DFT (PBEsol) gives CsNa2CeCl6 (R3) a largest local magnetic moment (spin contribution) of 0.975 Bohr magnetons.
PBEsol+SOC predicts that GdTaO4 (P2/c) (+2% biaxial strain in the (001) plane) has a largest local magnetic moment (spin contribution) of 6.744 Bohr magnetons and a maximum absolute local orbital moment of 0.016 Bohr magnetons.
BEEF-vdW gives Cs2MoOF5 (I4mm) a largest local magnetic moment (spin contribution) of 0.884 Bohr magnetons.
Experiment gives unstrained MnAlF5 (phase not stated) an ordered moment of 4.05 μB (for Mn, 1.2 K). DFT (LDA) predicts that MnAlF5 (Immm) (biaxially strained by +0.8% in the (100) plane) has a largest local magnetic moment (spin contribution) of 4.561 Bohr magnetons.
TM predicts that Fe3Cd (Cmmm) (remark: doubtful: a reported test of magnetic order or of stability may not show what is said of it) has a largest local magnetic moment (spin contribution) of 2.575 Bohr magnetons.
HSE06+D3 gives alpha-O (C2/m) (at a pressure of 3 GPa) a largest local magnetic moment (spin contribution) of 0.831 Bohr magnetons.
PBEsol+D3(BJ) predicts that Cs2KCuF6 double perovskite (biaxially strained by -1.6% in the (111) plane) has a largest local magnetic moment (spin contribution) of 1.127 Bohr magnetons.
DFT (PBEsol) gives Gd2Si2O7 (C2/m) (+1.5% equibiaxial strain in (100), other strain components zero) a largest local magnetic moment (spin contribution) of 6.869 Bohr magnetons, an E(ε) − E(0) of 5.128 meV per atom and an average in-plane normal stress (+ tensile, − compressive) of 4.018 GPa.
HLE17 gives K2InCoO4 (Cm) a largest local magnetic moment (spin contribution) of 1.799 Bohr magnetons.
vdW-DF-C09 predicts that LiRuF6 (P312) (biaxially strained by +1% in the (11-20) plane) has a largest local magnetic moment (spin contribution) of 1.964 Bohr magnetons, an E(ε) − E(0) of 0.526 meV per atom and an average in-plane normal stress (+ tensile, − compressive) of 0.725 GPa.
r2SCAN+rVV10 gives K2MnCl4Br2 (I4/mmm) a largest local magnetic moment (spin contribution) of 3.123 Bohr magnetons.
DFT (r2SCAN) gives Ba2CrSbSO5 (I4mm) a largest local magnetic moment (spin contribution) of 2.633 Bohr magnetons.
HSE06+D3(BJ) gives RuNO2F6 (Cmmm) (at a pressure of 3 GPa) a largest local magnetic moment (spin contribution) of 1.871 Bohr magnetons.
HSE06+D3(BJ) predicts that VZnSe2 (P-4m2) (on the lattice of VMnSe2) has a largest local magnetic moment (spin contribution) of 2.457 Bohr magnetons.
DFT (r2SCAN) gives Co2GeS4 (I-42m) (at the lattice parameters of Mn2GeS4) (remark: doubtful: it relaxed to a cell whose proportions differ from the given one's by over 8%) a largest local magnetic moment (spin contribution) of 2.391 Bohr magnetons.
When NiWO4 (P2/c) is measured, the ordered moment is 2.25 μB (for Ni, by neutron diffraction, on a single crystal). BLYP+U gives wolframite-type NiWO4 (remark: not the ground state) a largest local magnetic moment (spin contribution) of 1.776 Bohr magnetons.